Computed values

rigid-ion Morse (force field) gives monoclinic ordered Ge<sub>0.25</sub>Si<sub>0.75</sub>O<sub>2</sub> [P2/m, monoclinic] a cell volume per atom of 9 Å³ per atom.

PET-OMat-S (machine-learned potential) gives L12 GaFe<sub>3</sub> (uniaxially strained by -2.25% along [111]) a cell volume per atom of 12 Å³ per atom. In the lab, unstrained GaFe3 (Pm-3m) shows a volume of 12.45 Å³/atom (diffraction).

r2SCAN predicts that tetragonal ordered Hf<sub>0.2</sub>Ti<sub>0.8</sub>N [I4/mmm, tetragonal] (uniaxially strained by +0.75% along [110]) has a cell volume per atom of 10 Å³ per atom.

GFN1-xTB (tight binding) predicts that monoclinic C<sub>7</sub>Si<sub>5</sub> [Pm, monoclinic] has a cell volume per atom of 10 Å³ per atom.

HSE06 predicts that VMoBr6 [R-3] has a cell volume per atom of 27 Å³ per atom.

MACE-MPA-0 (machine-learned potential) predicts that cubic Laves phase Co<sub>2</sub>Y [Fd-3m, cubic] (biaxial ε<sub>∥</sub> = +0.8%, (111) plane) has a cell volume per atom of 16 Å³ per atom. Experimentally, unstrained Co2Y (Fd-3m) has a volume of 15.65 Å³/atom (diffraction).

r2SCAN+D3(BJ) gives trigonal TeSbCl [P3m1, trigonal] a cell volume per atom of 31 Å³ per atom.

PET-OMat-S (machine-learned potential) predicts that rhombohedral VPbZnMgO<sub>6</sub> [R3, rhombohedral] has a cell volume per atom of 12 Å³ per atom.

rev-vdW-DF2 predicts that monoclinic Ti<sub>2</sub>AsPSe<sub>8</sub> [C2/m, monoclinic] (biaxial ε<sub>∥</sub> = -1.2%, (001) plane) has a cell volume per atom of 22 Å³ per atom.

SevenNet-l3i5 (machine-learned potential) predicts that tetragonal intermetallic Ti<sub>4</sub>CrMoNi<sub>2</sub> [P4/mmm, tetragonal] has a cell volume per atom of 14 Å³ per atom.

LDA predicts that cubic intermetallic Cu<sub>3</sub>Mg [Pm-3m, cubic] has a cell volume per atom of 12 Å³ per atom.

SevenNet-l3i5 (machine-learned potential) predicts that orthorhombic intermetallic TiMo<sub>5</sub> [Cmmm, orthorhombic] has a cell volume per atom of 16 Å³ per atom.